{"formula": "L21 InAu2Lu", "case": "neutral vacant In site, 32-atom simulation cell", "xc": "r2SCAN meta-GGA", "mean outward NN displacement Δr around the defect [Å]": -0.154, "maximum host-atom displacement [Å]": 0.154}
{"formula": "ordered GaTe0.5Se0.5", "case": "2D slab, in-plane strain εxx = εyy = +0.5%", "xc": "WC", "remark": "doubtful", "EA [eV]": 4.39}
{"formula": "TiHf4CN4", "sg": "Cm", "case": "neutral vacant Hf site (site 4 of 4), 30-atom supercell, elemental reference states", "xc": "PET-MAD-S 1.6 (machine-learned potential)", "formation energy E_f [eV]": 1.49}
{"formula": "6H-CdI2", "sg": "P-3m1", "case": "2D slab, thickness of 4 layers", "xc": "DFT-LDA", "EA [eV]": 4.28}
{"formula": "BiAgPI", "sg": "R3m", "xc": "DFT (PBEsol)", "remark": "without LO-TO splitting", "top zone-centre optical mode [cm-1]": 247}
{"formula": "ZrHf2Y", "sg": "Pmm2", "case": "W at the Hf position (next to 6 Hf, 2 Y and 4 Zr), 12.5% W doping", "xc": "r2SCAN meta-GGA", "density of electronic states g(E) within roughly 0.4 eV on either side of the Fermi level [states/eV per atom]": 0.955}
{"formula": "SnHfS4", "sg": "P21", "xc": "PET-OMAD-S (machine-learned potential)", "average volume per atom [Å3/atom]": 21.1}
{"formula": "Sn2CuAu", "sg": "P3m1", "xc": "r2SCAN meta-GGA", "unit-cell parameter a [Å]": 4.254, "unit-cell edge length c [Å]": 15.86}
{"formula": "GaAlSc4N6", "sg": "Cm", "xc": "SevenNet-l3i5 (machine-learned potential)", "shear modulus (VRH average) [GPa]": 57.83, "isotropic Young's modulus in the Voigt–Reuss–Hill (VRH) scheme [GPa]": 153.1, "highest Γ-point phonon frequency of the simulation cell [cm-1]": 661.0, "polycrystalline Poisson's ratio ν (Hill average)": 0.324, "longitudinal wave speed cL in a polycrystal [km s⁻¹]": 7.510, "isotropic aggregate VS [km s⁻¹]": 3.836}
{"formula": "Al2GaIn2P5(11-20) surface", "sg": "R3m", "case": "film thickness 8.0 Å", "xc": "r2SCAN meta-GGA", "surface energy per unit area [J m⁻²]": 0.81}
{"formula": "AgGaTe2", "sg": "I-42d", "case": "(110) surface, 4.5 Å film", "xc": "DFT-LDA", "computed Eg [eV]": 1.77, "lab value": "bulk AgGaTe2 (I-42d): band gap = 1.32 eV"}
{"formula": "NbHfCN(11-20) surface", "sg": "R3m", "case": "film thickness 9.4 Å", "xc": "rev-vdW-DF2", "remark": "doubtful: it includes the strain energy of another functional's geometry", "surface energy per unit area [J m⁻²]": 3.30}
{"formula": "TiSi3O8", "sg": "C222", "xc": "PW91", "ΔE_mix vs. I41/amd TiO2 and I41/amd SiO2 [meV/atom]": 49.24}
{"formula": "LiCr3O8", "sg": "Pnnm", "case": "neutral O vacancy (site 1 of 3), 48-atom cell, from the pure elements", "xc": "r2SCAN+rVV10", "remark": "not the ground state; doubtful: it includes the strain energy of another functional's geometry", "formation energy E_f [eV]": 4.09}
{"formula": "Zn2MgTe3(11-20) surface", "sg": "P3m1", "case": "film thickness 4.4 Å", "xc": "DFT (PBEsol)", "average nearest-neighbor distance ⟨dNN⟩ [Å]": 2.589, "distance between the top and bottom atomic planes of the slab [Å]": 2.919, "shortest interatomic distance [Å]": 2.555}
{"formula": "TaWS2Se2", "sg": "P-6m2", "case": "neutral vacant Se site, 24-atom simulation cell", "xc": "PBE+D3(BJ)", "mean outward NN displacement Δr around the defect [Å]": -0.101, "maximum host-atom displacement [Å]": 0.133}
{"formula": "NiPtGeSi(110) surface", "sg": "P4mm", "case": "film thickness 9.5 Å", "xc": "PET-OMat-S (machine-learned potential)", "surface energy per unit area [J m⁻²]": 0.54}
{"formula": "Mg2GeZnO4", "sg": "P2/m", "xc": "RPBE", "remark": "doubtful", "effective mass of electrons [m_0]": 0.61}
{"formula": "V2ScN2Br", "sg": "P-6m2", "case": "neutral Br self-interstitial, 24-atom supercell, elemental reference states", "xc": "rSCAN", "remark": "doubtful: it includes the strain energy of another functional's geometry", "formation energy E_f [eV]": 1.28}
{"formula": "ordered CdS0.75Se0.25", "sg": "Pmm2", "case": "Mn at the Cd position (next to 4 S), substitution level 1/16", "xc": "DFT (PBE)", "net spin magnetization integrated over the cell [Bohr magnetons]": 5, "largest on-site spin moment [Bohr magnetons]": 4.097}
{"formula": "Al4In4Sb7As", "sg": "Fmm2", "xc": "DFT (PBEsol)", "D_calc [g cm⁻³]": 5.011, "average nearest-neighbor distance ⟨dNN⟩ [Å]": 2.659, "unit-cell parameter a [Å]": 8.874, "unit-cell parameter b [Å]": 17.78, "unit-cell edge length c [Å]": 12.55, "average distance between In and its 4 nearest neighbours [Å]": 2.782}
{"formula": "Ag4AuCuSn6", "sg": "R-3", "xc": "optB88-vdW", "remark": "doubtful: it includes the strain energy of another functional's geometry", "ΔE_mix vs. R-3 Au5CuSn6 and R-3 Ag5CuSn6 [meV/atom]": 1.666}
{"formula": "RbCsO6Cl2", "sg": "R3m", "xc": "DFT-LDA", "effective mass of electrons [m_0]": 1.69}
{"formula": "α-WSi2(001) surface", "case": "film thickness 7.8 Å", "xc": "DFT (PBEsol)", "surface energy per unit area [J m⁻²]": 2.75}
{"formula": "Zr2As3Se", "sg": "P4mm", "case": "Cl at the Se position, substitution level 1/4", "xc": "r2SCAN meta-GGA", "substitution energy [eV]": 0.38}
{"formula": "Zn2CuNi(110) surface", "sg": "P4/mmm", "case": "film thickness 5.8 Å", "xc": "DFT (PBE)", "work function Φ [eV]": 4.45}
{"formula": "Pb3C2Ge", "sg": "P3m1", "xc": "PBEsol+D3(BJ)", "density of electronic states g(E) within roughly 0.4 eV on either side of the Fermi level [states/eV per atom]": 0.256}
{"formula": "3R-TaS2", "case": "2D slab, thickness of 4 layers", "xc": "PBE+D3(BJ)", "work function Φ [eV]": 5.95, "lab value": "TaS2 (P63/mmc): work function = 5.6 eV"}
{"formula": "AlScY2O6", "case": "(11-20)-oriented film, approximately 8 Å thick", "xc": "r2SCAN meta-GGA", "ionization potential (IP) [eV]": 6.31}
{"formula": "ZrSSe", "sg": "P3m1", "case": "2D slab, layer number N = 1", "xc": "SCAN", "remark": "doubtful", "EA [eV]": 5.13}
{"formula": "Sc3C2F(11-20) surface", "sg": "P-3m1", "case": "film thickness 6.6 Å", "xc": "rSCAN", "remark": "doubtful: it includes the strain energy of another functional's geometry", "surface energy per unit area [J m⁻²]": 2.12}
{"formula": "B2 CsH(110) surface", "case": "film thickness 5.4 Å", "xc": "HSE06 hybrid DFT", "EA [eV]": 0.69}